| Formula | Space group | Theory | Bulk modulus B [GPa] | experimental value |
|---|---|---|---|---|
| Li2CrW2O8 | P-1 | r²SCAN+U | 123 | - |
| Ba2Sn3O8 | R-3m | r²SCAN | 106 | - |
| DyInI3Br | P-1 | r²SCAN+rVV10 | 11 | - |
| NaPb4LaSe6 | I41/amd | r²SCAN | 44 | - |
| Tl2Hg2ZnS4 | C2/c | r²SCAN+rVV10 | 30 | - |
| calcium gallate | Pnma | r²SCAN | 128 | - |
| tin dioxide | Pnma | r²SCAN | 78 | bulk modulus = 417 GPa (PbCl2 type) |
| CsZn2SnP3 | P42/mmc | r²SCAN | 54 | - |
| KSrBiTeO6 | P-1 | r²SCAN | 123 | - |
| Cu3TiTa3O11 | Cc | r²SCAN | 211 | - |
| BaAg2GeS4 | I222 | r²SCAN | 42 | - |
| ZnInAlS4 | Imma | r²SCAN+rVV10 | 88 | - |
| YZr3S6 | C2/m | r²SCAN+rVV10 | 72 | - |
| Mg2InBi2 | P-3m1 | r²SCAN | 36 | - |
| Y2ZnGaSiAsO2 | R3m | r²SCAN+rVV10 | 98 | - |
| Nb2BSe | P63/mmc | GGA-PBEsol | 186 | - |
| HBO2 | Cc | r²SCAN | 74 | - |
| MgSnSb2 | I-42d | r²SCAN | 41 | - |
| Ra6Pt2TlBi | Pmn21 | r²SCAN+rVV10 | 23 | - |
| TiMoB4 | Immm | r²SCAN | 292 | - |
| Lu5RhAu9 | I4mm | r²SCAN | 122 | - |
| Rb2Sn5As6 | I-43m | r²SCAN+rVV10 | 27 | - |
| CuSeCl5 | C2 | r²SCAN+U+rVV10 | 18 | - |
| samaria | Ia-3 | r²SCAN | 141 | bulk modulus = 149 GPa (powder, equation of state) |
| CoNi2Pt2 | C2/m | r²SCAN+rVV10 | 234 | - |
| ThCuSi | P63/mmc | r²SCAN | 120 | - |
| MgPd5S | P4/mmm | r²SCAN | 149 | - |
| RbMn4O8 | Cm | r²SCAN | 145 | - |
| LiBeSiAsSe2 | C2221 | r²SCAN | 54 | - |
| Sc4As3Se | Pm-3m | r²SCAN | 93 | - |
| Co5Si9P | R3m | r²SCAN | 190 | - |
| ordered Na2Mg0.5Hg0.5F4 | F-43m | r²SCAN | 51 | - |